α-LiAlO2 (R-3m), (11-20) surface, 5.7 Å film | PBE+D3(BJ) | valence band maximum below the vacuum level: 5.99 eV
GeSiCSn (P3m1, No. 156), arsenic replacing tin, 1 in 9 | PBE+D3 (remark: doubtful: it includes the strain energy of another functional's geometry) | substitution energy: 1.33 eV
Al2Cu, (100) film, about 13 Å thick | PBEsol | electron work function: 4.30 eV
CuNiFe (P3m1, No. 156), platinum replacing iron, 1 in 9 | MACE-MPA-0 (machine-learned potential) | substitution energy: -0.73 eV
NiCO3 (R-3c) | PBEsol (remark: not the ground state) | crystal density: 4.508 g/cm³ | mean distance to the closest neighbouring atom: 1.444 Å | lattice constant a: 4.577 Å | c-axis lattice parameter: 14.46 Å | average distance d_avg from Ni to the 6 nearest atoms: 2.047 Å [expt.: density = 4.39 g/cm³ (anhydrous), a = 4.598, c = 14.723 Å (calcite type, 299 K, X-ray diffraction)]
Ruddlesden–Popper TiLaKO4 | PBEsol | computed energy band gap: 2.44 eV [expt.: band gap = 4.09 eV (powder)]
MoWTa (Fmm2, No. 42), (010) slab, 6.8 Å film | PBEsol | surface energy γ: 3.22 J m-2
TiHf2CN2 (I4/mmm, No. 139), (001) slab, 20.6 Å film | PET-OMat-S (machine-learned potential) | surface energy γ: 0.75 J m-2
ordered Ge0.1Si0.9 (R3m, No. 160), antimony replacing germanium, 1 in 4 | PBEsol (remark: doubtful) | c-axis lattice parameter: 47.26 Å
disilicon dinitride oxide (Si2N2O), (010) surface slab, about 8 Å thick, with Sb for the outermost N | HSE06@PBE | computed energy band gap: 2.18 eV
ordered Sn0.5Ge0.5Sb2Se4 (C2/m, No. 12), 2D form, 2 layers | HSE06 | computed minimum direct energy gap: 0.560 eV
Nb2Hf (P-3m1, No. 164) | PBEsol (remark: without LO-TO splitting) | highest-frequency Γ mode without LO–TO splitting: 190 cm⁻¹
MoW2TaS8 (P1, No. 1) | PBE (remark: doubtful) | density of electronic states g(E) within roughly 0.4 eV on either side of the Fermi level: 0.239 states/eV per atom
ordered Mg0.5Zn0.5SnO2 (P4/mmm, No. 123) | MACE-MPA-0 (machine-learned potential) (remark: doubtful: the cell and its end members may not have kept one structure) | E_mix (ref. Mg3ZnO4 and Sn3ZnO4, both Pm-3m): 159.4 meV per atom
Zr2HfN3 (P-3m1, No. 164), (10-10) slab, 8.3 Å film | LDA | mean distance to the closest neighbouring atom: 2.128 Å | extent of the slab's atomic coordinates along the surface normal: 7.006 Å | shortest interatomic distance: 2.009 Å
V3NbO10 (Pm, No. 6) | MACE-MPA-0 (machine-learned potential) (remark: doubtful: it relaxed to a cell whose proportions differ from the given one's by over 8%) | highest phonon frequency at q = 0 for the cell used in the calculation: 933.2 cm⁻¹